DFT results

compound; space group; system; theory; remark; result; lab value
triclinic Ag2Ga2SeS3; P1, #1; -; LDA; -; calculated band gap 0.6 eV; -
trigonal ZrGeSi2O8; P3, #143; -; r²SCAN; -; calculated band gap 5.3 eV; -
rhombohedral Ga5AlP2As4; R3, #146; -; GGA-PBEsol; -; "lattice constant a 6.822 Å; lattice constant c 19.48 Å; density 4.677 g/cm³; mean distance to the nearest neighbour 2.397 Å"; -
In2Ga2P3Sb; Cm; -; GGA-PBEsol; -; formation energy -0.2 eV/atom; -
rhombohedral CsPt2Se3; R-3m, #166; biaxially strained by -0.5% in the (0001) plane; HSE06@PBE; -; calculated band gap 1.8 eV; -
trigonal MgZnO2; P3m1, #156; P3m1-type order, 50% pairs of dissimilar atoms; MACE-MPA-0 (machine-learned potential); -; volume 12 Å³/atom; -
rhombohedral Ga2PSb; R3m, #160; -; LDA; -; formation energy -0.2 eV/atom; -
monoclinic YInGa4N6; Cm, #8; -; PET-MAD-S 1.6+D3(BJ) (machine-learned potential); -; "shear modulus (Hill average) 75.36 GPa; Young's modulus (Hill average) 196.9 GPa; Poisson's ratio (Hill average) 0.306; longitudinal speed of sound in a polycrystal 6.633 km/s; transverse speed of sound in a polycrystal 3.505 km/s; elastic Debye temperature 498.9 K"; -
tetragonal SrAgSCl; P4/nmm, #129; -; WC; -; hole mass (harmonic mean over directions) 0.818 m_e; -
orthorhombic HfTiV2Si4; Pmmm, #47; -; PET-MAD-S 1.6 (machine-learned potential); -; bulk modulus 137 GPa; -
monoclinic GaAl3As4; Cc, #9; -; r²SCAN; -; volume 23 Å³/atom; -
orthorhombic HfZrNb2N4; Pmm2, #25; biaxially strained by +1% in the (001) plane; PET-OMat-S (machine-learned potential); -; "energy relative to the unstrained cell 3.847 meV/atom; mean in-plane stress, positive in tension 5.308 GPa"; -
cubic CaSO4; F-43m, #216; under uniaxial strain of +1% in the [001] direction; GGA-PBEsol; -; "energy relative to the unstrained cell 0.066 meV/atom; uniaxial stress, positive in tension 0.087 GPa"; -
orthorhombic AgInSeS; I212121, #24; fixed AgGaSeS cell; r²SCAN; -; hole mass (harmonic mean over directions) 0.322 m_e; -
Mg2CdZnO4; P4/mmm; -1.5% biaxial strain in the (100) plane; MACE-MPA-0 (machine-learned potential); -; volume 11 Å³/atom; -
L10 PdPt; P4/mmm; -; GGA-PBEsol; -; bulk modulus 249 GPa; -
rhombohedral LaGa5Al2O12; R3, #146; -; GGA-PBEsol; -; formation energy -2.4 eV/atom; -
orthorhombic Ta2O5; Cmmm, #65; -; r²SCAN0; -; calculated band gap 4.7 eV; Ta2O5 (phase not stated): band gap = 4.2 eV (300 K)
cubic ZrMg; Pm-3m, #221; -; GGA-PBEsol; -; bulk modulus 75 GPa; -
monoclinic GeSi13; Cm, #8; -; GGA-PBEsol; -; hole mass (harmonic mean over directions) 0.209 m_e; -
monoclinic GeBiSbTe4; C2/m, #12; -; GGA-PBE; -; "shortest distance from Bi to its first shell of neighbours 3.094 Å; longest distance from Bi to its first shell of neighbours 3.385 Å"; -
spinel MgRh2O4; Fd-3m, #227; under uniaxial strain of -1% in the [001] direction; GGA-PBEsol; doubtful; hole mass (harmonic mean over directions) 2.807 m_e; -
monoclinic LuInO3; C2/m, #12; -; PBE+D3; -; formation energy -2.6 eV/atom; -
TeO3; R-3c; -3% biaxial strain in the (0001) plane; GGA-PBEsol; -; "energy relative to the unstrained cell 10.13 meV/atom; mean in-plane stress, positive in tension -4.532 GPa"; -
tetragonal Ca2ScVO6; I4/m, #87; biaxially strained by +1% in the (001) plane; r²SCAN+rVV10; -; calculated band gap 1.9 eV; -
cubic Ge3N4; I-43d, #220; -; GGA-PBE; -; volume 12 Å³/atom; -
cubic PbF2; Fm-3m, #225; -; GGA-PBEsol; -; volume 17 Å³/atom; volume = 17.46 Å³/atom (diffraction)
trigonal HgMg2STe2; P3m1, #156; -; PET-OMat-S (machine-learned potential); -; lowest optical phonon at the zone centre (negative if imaginary) 28.09 cm⁻¹; -
orthorhombic Zr2NbN3; Cmcm, #63; -; GGA-PBE; -; formation energy -1.5 eV/atom; -
In2Ga2As3P; P3m1; -; HSE; -; calculated smallest direct gap 0.916 eV; -
In3GaTeSe3; P3m1; +2% uniaxial strain along [11-20]; PBE0; -; calculated band gap 1.5 eV; -
hexagonal SnS; P63/mmc, #194; -; LDA; -; calculated band gap 0.0 eV; SnS (orthorhombic, Pnma): band gap = 1.08 eV (single crystal, 300 K, indirect, optical absorption)